Calculated properties

[SevenNet-0 (machine-learned potential)] t-HfO2: volume = 11 Å³/atom [experiment: HfO2 (P21/c): volume 11.53 Å³/atom (diffraction)]
[PBE] cubic Ge5As3 (Pm-3m), neutral arsenic antisite on the germanium site (AsGe) (next to 6 Ge), 32-atom cell: mean outward shift of the defect site's first shell of neighbours = -0.002 Å, largest shift of a host atom = 0.010 Å
[PBE0] AgHF2 (R-3m), neutral Ag vacancy, 52-atom cell (remark: doubtful: the k-mesh, or the interpolation on it, may be too coarse): calculated widest gap near the Fermi level = 3.584 eV, calculated gap between filled and empty levels = 0.932 eV
[PBEsol] trigonal TiSiC2 (P3m1), indium substitutional on titanium (InTi) (site 2 of 3), 1 in 9 (remark: doubtful): net spin moment of the cell = 0.362 μB, largest spin moment on one atom = 0.020 μB
[PBEsol0] ordered Hf0.5Ti0.5Si0.5Ge0.5Te4, 2D slab (remark: doubtful: it includes the strain energy of another functional's geometry): energy of mixing from HfTiGe2Te8 and HfTiSi2Te8 as such sheets = -0.181 meV/atom
[PBEsol] Si2P2S (Cmc21): hole mass (harmonic mean over directions) = 0.425 m_e, shear modulus (Hill average) = 38.05 GPa, Young's modulus (Hill average) = 87.40 GPa, Poisson's ratio (Hill average) = 0.148, longitudinal speed of sound in a polycrystal = 6.013 km/s
[PET-OMAD-S (machine-learned potential)] triclinic In3As2Sb (P1), zinc substitutional on indium (ZnIn) (site 4 of 6), 1 in 12: substitution energy = 0.3 eV
[PBE] InSb, (100) slab, about 12 Å thick, with As for the outermost Sb: density of states within about 0.2 eV of the Fermi level = 0.424 states/eV per atom